{"compound": "CdHg2ZnTe4", "space_group": "P-4m2", "system": "-1% biaxial strain in the (110) plane", "method": "GAM", "lowest optical phonon at the zone centre (negative if imaginary) [cm⁻¹]": 20.97}
{"compound": "Ta3CN2", "space_group": "Ima2, no. 46", "method": "r2SCAN", "lattice constant a [Å]": 5.851, "lattice constant b [Å]": 9.041, "lattice constant c [Å]": 5.271, "density [g/cm³]": 13.88, "mean distance to the nearest neighbour [Å]": 2.087}
{"compound": "Na2LaBiTeS3", "space_group": "Pm, no. 6", "system": "-0.5% [001] uniaxial strain", "method": "GW (G0W0 from r²SCAN)", "theoretical smallest direct gap [eV]": 2.945}
{"compound": "Zn2SiO4", "space_group": "I-42d", "method": "r2SCAN", "volume [Å³/atom]": 11.3, "experiment": "Zn2SiO4 (R-3): volume 12.42 Å³/atom (diffraction)"}
{"compound": "MgRhZn", "space_group": "Amm2, no. 38", "method": "PBEsol", "lowest optical phonon at the zone centre (negative if imaginary) [cm⁻¹]": 78.14}
{"compound": "Na2ScCl5", "space_group": "P4/mmm, no. 123", "method": "WC", "lowest optical phonon at the zone centre (negative if imaginary) [cm⁻¹]": -84.85}
{"compound": "TiZrSn2As2", "space_group": "P4mm, no. 99", "method": "HSE06", "remark": "without LO-TO splitting", "top optical phonon [cm-1]": 241}
{"compound": "Ba3SeTe2", "space_group": "Immm, no. 71", "method": "PBEsol", "volume [Å³/atom]": 39.5}
{"compound": "Ag2ScInBr6", "space_group": "R3, no. 146", "method": "r2SCAN", "mean electron mass [m_e]": 1.39}
{"compound": "MgZnPt2O6", "space_group": "R3, no. 146", "method": "PBEsol", "hole mass (harmonic mean over directions) [m_e]": 1.843, "shear modulus (Hill average) [GPa]": 83.32, "Young's modulus (Hill average) [GPa]": 220.2, "highest zone-centre vibration of the computed cell [cm⁻¹]": 626.0, "energy of mixing from MgPtO3 and ZnPtO3 in the R3c structure [meV/atom]": 1.963, "Poisson's ratio (Hill average)": 0.322}
{"compound": "Fr2WOCl5", "space_group": "I4mm, no. 107", "system": "under an applied pressure of 8 GPa", "method": "PBEsol+SOC", "density of states within about 0.2 eV of the Fermi level [states/eV per atom]": 0.356}
{"compound": "Al2GeSe", "space_group": "I-42d", "method": "PET-OMAD-S (machine-learned potential)", "lowest optical phonon at the zone centre (negative if imaginary) [cm⁻¹]": 72.94, "mean lattice thermal conductivity at 300 K [W/(m K)]": 17.70, "lattice thermal conductivity across the c axis at 300 K [W/(m K)]": 18.49, "lattice thermal conductivity along the c axis at 300 K [W/(m K)]": 16.13, "mean lattice thermal conductivity at 300 K with a single isotope of each element [W/(m K)]": 18.40}